DFT results

## HfTiCN (R3m)
PET-OMat-S (machine-learned potential) results
mean atomic volume: 11.1 Å3/atom

## Be2YN2Cl (P-6m2)
DFT (PBE) results
mean atomic volume: 11.9 Å3/atom

## simple cubic Sb, pressure: 2 GPa
LAK results
mean atomic volume: 30.5 Å3/atom
measured: Sb (Pm-3m) at ambient pressure: volume 31.55 Å³/atom (diffraction)

## Bi-IV, (100) plane strained biaxially by -0.5%
PET-OMAD-S (machine-learned potential) results
mean atomic volume: 30.7 Å3/atom
measured: unstrained Bi (R-3m): volume 35.07 Å³/atom (78 K, diffraction)

## Lu2CoIn3 (P63/mmc), -1.2% [0001] uniaxial strain
MACE-MPA-0 (machine-learned potential) results
mean atomic volume: 21.5 Å3/atom

## ordered Ge0.25Si0.75 (Cm), -0.75% [100] uniaxial strain
GFN1-xTB (tight binding) results
mean atomic volume: 22.4 Å3/atom

## Ta2W3N5 (Cm), (010) plane strained biaxially by +1.5%
MACE-MPA-0 (machine-learned potential) results
mean atomic volume: 10.5 Å3/atom

## CoSi (Fm-3m)
DFT (PBEsol) results
mean atomic volume: 12.2 Å3/atom

## ordered AlAs0.5Sb0.5 (P3m1)
DFT-LDA results
mean atomic volume: 25.6 Å3/atom

## ordered In0.125Al0.875N (P4/mmm), (001) plane strained biaxially by +1%
DFT (PBEsol) results
mean atomic volume: 9.1 Å3/atom

## SiO2 (C2)
Vashishta (force field) results
mean atomic volume: 16.9 Å3/atom
measured: SiO2 (P3221): volume 12.56 Å³/atom (diffraction)

## Ti3N2O3 (Cm), (010) plane strained biaxially by -1%
PET-OMAD-S (machine-learned potential) results
mean atomic volume: 11.1 Å3/atom

## LuGaO3 (P63cm)
r2SCAN meta-GGA results
mean atomic volume: 11.8 Å3/atom

## TiCoGa5 (P4/mmm), at 3 GPa
DFT (PBE) results
mean atomic volume: 15.2 Å3/atom

## MgAl2O4 (Pnma)
MACE-MPA-0 (machine-learned potential) results
mean atomic volume: 9.3 Å3/atom
measured: MgAl2O4 (Fd-3m): volume 9.42 Å³/atom (diffraction)

## tetragonal WSi2 (I4/mmm), -1% uniaxial strain along [001]
DFT (PBEsol) results
mean atomic volume: 13.3 Å3/atom
measured: unstrained WSi2 (I4/mmm): volume 13.48 Å³/atom (diffraction)

## K3Na2Cl5 (Immm), +0.5% uniaxial strain along [010]
DFT (PBE) results
mean atomic volume: 29.0 Å3/atom

## CaHBr (P4/nmm), -1% biaxial strain in the (001) plane
revPBE+D3(BJ) results
remark: doubtful: it relaxed to a cell whose proportions differ from the given one's by over 8%
mean atomic volume: 18.2 Å3/atom
measured: unstrained CaHBr (P4/nmm): volume 19.62 Å³/atom (diffraction)

## WSiC2 (P3m1), (0001) plane strained biaxially by -0.75%
DFT (PBEsol) results
mean atomic volume: 11.3 Å3/atom

## PbGeBr6 (P312)
vdW-DF-C09 results
mean atomic volume: 32.8 Å3/atom

## TaRhCo2 (P4/mmm)
revPBE results
mean atomic volume: 13.2 Å3/atom

## matlockite (PbFCl) (P4/nmm), -2.25% biaxial strain in the (001) plane
CHGNet 0.3.0 (machine-learned potential) results
mean atomic volume: 21.0 Å3/atom
measured: unstrained PbFCl (P4/nmm): volume 20.31 Å³/atom (diffraction)

## antifluorite Mg2Ge (Fm-3m), pressure: 1 GPa
DFT (PBE) results
mean atomic volume: 22.5 Å3/atom

## PtAgCuAl (Pmmm), +1.2% uniaxial strain along [001]
PET-OMat-S (machine-learned potential) results
mean atomic volume: 14.8 Å3/atom